Simulation summary

Hf27C18N9H (P3m1) (no spin) was studied in r²SCAN, where its V/N equals 12.1 Å³ per atom. Within r²SCAN, La4Ir (Pbcm, #57) (treated as non-magnetic) is found to have a V/N of 33.4 Å³ per atom. Within r²SCAN+rVV10, the (11-1) surface of CuCrAs2Se6 (C2) (remark: perhaps lowered by a distortion) is found to have a surface energy of 0.37 J m⁻². Within r²SCAN, SrLa2Te4 (I-42d, #122) is found to have a total magnetic moment per atom of 0.00 μ_B/atom. The (010) surface of TiGeSi (Cmcm, #63) was studied in BEEF-vdW, on RPBE's structures, where its energy of adsorption Ead of hydrogen at the BEEF-vdW level equals 0.17 eV. BiInS3 (Pnma, #62) was studied in r²SCAN+rVV10, where its total magnetic moment per atom equals 0.00 μ_B/atom. TaFeGe (P-62m) was studied in r²SCAN, where its lowest antisite pair formation energy equals 1.39 eV. Within r²SCAN, MAB phase Mn2AlB2 is found to have a total magnetic moment per atom of 0.00 μ_B/atom. Within r²SCAN+rVV10, Fe2Nb5VSe20 (Pm) (remark: the magnetic order is undecided) is found to have a max. atomic moment of 3.33 Bohr magnetons, a μ0M of 0.00 T, a Fermi-level spin polarization magnitude of 0.00 % and a magnetic energy difference ΔE = E_other − EFM (lowest-energy other order) of -104 meV per magnetic atom. Ba3La4O9 (Cc, #9) was studied in r²SCAN, where its total magnetic moment per atom equals 0.00 μ_B/atom. Within r²SCAN+rVV10, LiN3 (C2/m) is found to have a shear modulus of 20 GPa and an elastic modulus of 52 GPa. Within r²SCAN, a neutral O vacancy in siliceous ferrierite (SiO2) (Immm) (O-rich) is found to have an E_f of 5.45 eV. In experiments on GeO2 (hexagonal, quartz type, P3121), the band gap is 6.6 eV. Within r²SCAN, α-quartz GeO2 (P3121) (no spin) is found to have a calculated band gap of 4.22 eV. Within r²SCAN+rVV10, Ba2Ga7Sn (P4mm, #99) is found to have a bulk elastic modulus of 54 GPa. Fe on Ti's site in Pb5Zr3Ti2O15 (Cm) was studied in the study of a defect (r²SCAN, along one configuration coordinate), where its full width at half maximum of the defect emission at 300 K equals 0.57 eV and its Huang–Rhys parameter S of the defect center equals 11.5. The (110) surface of inverse trirutile Cr2WO6 (P42/mnm, #136) was studied in r²SCAN, where its valence band maximum below the vacuum level equals 6.50 eV. Within r²SCAN, Dy2OS2 (Pnma, #62) is found to have an E_form of -2.97 eV atom⁻¹. The (100) surface of CaAs2P (P-1, #2) was studied in r²SCAN+rVV10, where its surface energy equals 0.52 J m⁻². Mg2GaPN4 (Pmn21, #31) was studied in r²SCANh, where its calculated smallest valence-to-conduction band separation at the same k-point equals 3.97 eV, its volumetric mass density equals 3.91 g/cm³ and its energy relative to competing phases equals 35 meV per atom. Within r²SCAN, Mg7In4 (C2/m) is found to have a shear modulus of 19 GPa and an elastic modulus of 51 GPa. Within HSE, ordered Cd0.75Zn0.25S (P-43m, #215) is found to have a calculated smallest valence-to-conduction band separation at the same k-point of 2.31 eV, a volumetric mass density of 4.59 g/cm³ and an energy relative to competing phases of 13 meV per atom. Within r²SCAN, KNb4O6 (P4/mmm, #123) is found to have a bulk elastic modulus of 196 GPa. When Pd3In7 (Im-3m) is measured, the formation enthalpy is -430 kJ/mol (at 300 K, by direct drop calorimetry). Within r²SCAN, Pd3In7 (Im-3m, #229) is found to have an E_form of -0.46 eV atom⁻¹. Within an estimate of Ce³⁺'s light (r²SCAN+U ΔSCF and a learned potential's force constants), Sr2CaAlO4F (Ima2, #46) is found to have a predicted Stokes shift ΔS of the Ce³⁺ activator of 0.15 eV and an estimated spectral width of each of the two luminescence bands of trivalent cerium at 300 K of 153 meV. Within r²SCAN+rVV10, Rb2TcBr4Cl2 (I4/mmm, #139) is found to have a volumetric mass density of 4.08 g/cm³, an energy relative to competing phases of 4 meV per atom and a crystal binding energy relative to isolated atoms of 3.33 eV atom⁻¹. TbAsTe (Pnma) was studied in r²SCAN, where its bulk elastic modulus equals 63 GPa. Hf5O2 (C2/c) was studied in r²SCAN, where its total magnetic moment per atom equals 0.00 μ_B/atom. Within derived from HSE06, and from the study of self-trapping (r²SCAN, with the carrier's self-interaction removed), with any spin-orbit correction, scheelite-type BaMoO4 (I41/a) is found to have a calculated bandgap with any SOC correction, minus the depth of the electron polaron level of 3.62 eV. Within r²SCAN, ScZr7 (P-6m2, #187) is found to have a bulk elastic modulus of 90 GPa. Within r²SCAN+rVV10, the (101) surface of Tl9HoTe6 (I4/m, #87) is found to have a surface energy of 0.31 J m⁻². Within derived from HSE06, and from the study of doping limits (r²SCAN, against HSE06's band edges), Na2Ti6O13 (C2/m, #12) is found to have an energy span from the hole-doping limit to the electron-doping limit of 2.27 eV. Within HSE, Tl2HgSiTe4 (I-42m) is found to have a calculated smallest valence-to-conduction band separation at the same k-point of 1.21 eV and a calculated E_gap with SO coupling of 0.95 eV.